Computed values

Experiment gives SnSe (Fm-3m) a volume of 27.27 Å³/atom (diffraction). GGA-PBEsol predicts that SnSe (I4/m) has a volume of 31.7 Å³ per atom.
PBEsol+DMFT predicts that Mn2CoN (P-6m2) (fixed Mn2IrN cell) has a maximum PM-phase persistent d-shell moment of 1.381 Bohr magnetons, a max. instantaneous d moment of 2.472 Bohr magnetons and a mass enhancement factor of 2.700.
PBEsol+D3(BJ) predicts that CaCu2Al (P63/mmc) has a theoretical band-gap energy of 0.00 eV.
HSE predicts that PbCa3O4 (Pm-3m) has a theoretical band-gap energy of 1.58 eV.
GGA-PBEsol gives Ag3In2 (P-3m1) (remark: without LO-TO splitting) an ω_max(Γ) of 170 cm⁻¹.
TM gives In3GaP3Sb (Cm) (+3% uniaxial deformation along [010]) (remark: doubtful: the gap is so narrow that the bands may be crossed or inverted) a theoretical smallest direct gap of 0.048 eV.
HSE predicts that SnGe3S2Te2 (R-3m) has a theoretical smallest direct gap of 0.392 eV.
HSE12s gives HfZr2S6 (C2/m) a theoretical band-gap energy of 1.70 eV.
PBEsol+DMFT gives NbPbAs (P4/nmm) a theoretical band-gap energy of 0.00 eV.
HSE gives Ru3Ni3Ge2Si2 (Cm) (fixed Co3Ni3Ge2Si2 cell) an electronic DOS in a window of about ±0.2 eV centered on the Fermi energy of 0.385 states/eV per atom.
Experimentally, ZrSiO4 (I41/amd) has a volume of 10.94 Å³/atom (diffraction). MACE-MPA-0 (machine-learned potential) gives ZrSiO4 (Cmmm) a volume of 10.6 Å³ per atom.
r²SCAN gives Zn4Be3Se3Te4 (R3m) a formation enthalpy of -0.64 eV atom⁻¹.
GGA-PBEsol gives Cu3AgAl4O8 (R-3m) (remark: doubtful) a hole eff. mass (directional harmonic avg.) of 1.023 m0.
N12-SX gives TiMoSe4 (Cmm2) a theoretical band-gap energy of 0.00 eV.
EAM (force field) gives Ti4W5 (I4/mmm) (+3.6% uniaxial deformation along [100]) a volume of 16.8 Å³ per atom.
DFT-LDA predicts that Ge2SnTe4 (C2/m) (-0.8% biaxial strain parallel to (001)) has an electronic DOS in a window of about ±0.2 eV centered on the Fermi energy of 0.415 states/eV per atom.